DFT results

Task: estimate the LDA result for ReTe2 [P63/mmc].
Answer: volume 24.3 Å³ per atom

Task: estimate the LDA result for Ru3Co [Pmm2].
Answer: volume 12.3 Å³ per atom

Task: estimate the PBEsol result for zinc(II) selenide ((001)-plane biaxial strain: +2%).
Answer: volume 22.7 Å³ per atom
Experimentally, unstrained ZnSe (F-43m) has a volume of 22.55 Å³/atom (diffraction).

Q: What does PET-OMAD-S (machine-learned potential) give for RbCuO [I4/mmm]?
A: The volume is 21.4 Å³ per atom.
Measurements on it find a volume of 22.04 Å³/atom (diffraction).

Task: estimate the MACE-MPA-0 (machine-learned potential) result for ordered PbHf0.5Ti0.5O3 [I4/m].
Answer: volume 13.4 Å³ per atom

Task: estimate the LDA result for Pt3PdGe2Si2 [Pm].
Answer: volume 15.2 Å³ per atom

Q: What does CHGNet 0.3.0 (machine-learned potential) give for ordered Si0.5Ge0.5 [Cm] (-1.2% [010] uniaxial strain)?
A: The volume is 22.0 Å³ per atom.

Q: What does PBE give for L10 NiFe [P4/mmm] ((001)-plane biaxial strain: -0.5%)?
A: The volume is 11.3 Å³ per atom.
In experiments on unstrained NiFe (P4/mmm), the volume is 11.49 Å³/atom (diffraction).

Q: What does SevenNet-0 (machine-learned potential) give for scandium titanium nitride (Sc3TiN4) [Pm-3m] (+2% [111] uniaxial strain)?
A: The volume is 11.1 Å³ per atom.

Q: What does SevenNet-l3i5 (machine-learned potential) give for hafnia [Pca2_1] ((001)-plane biaxial strain: +2.4%)?
A: The volume is 11.7 Å³ per atom.
In the lab, unstrained HfO2 (P21/c) shows a volume of 11.53 Å³/atom (diffraction).

Task: estimate the LDA result for ordered Al0.5In0.5N [R-3m] (+2.25% [0001] uniaxial strain).
Answer: volume 10.4 Å³ per atom

Task: estimate the MACE-MPA-0+D3(BJ) (machine-learned potential) result for silver aluminum selenide (AgAl5Se8) [F-43m] ((001)-plane biaxial strain: -1.5%).
Answer: volume 21.3 Å³ per atom

Q: What does PBEsol give for lanthanum niobium carbide (LaNbC2) [R-3m]?
A: The volume is 14.2 Å³ per atom.

Q: What does PBE give for Si2CGe [R3m] (+1% [0001] uniaxial strain)?
A: The volume is 15.4 Å³ per atom.

Q: What does MACE-MPA-0 (machine-learned potential) give for SnGe2SeTe2 [Imm2]?
A: The volume is 28.5 Å³ per atom.

Q: What does PBE+D3(BJ) give for ScB5N6 [Amm2]?
A: The volume is 10.0 Å³ per atom.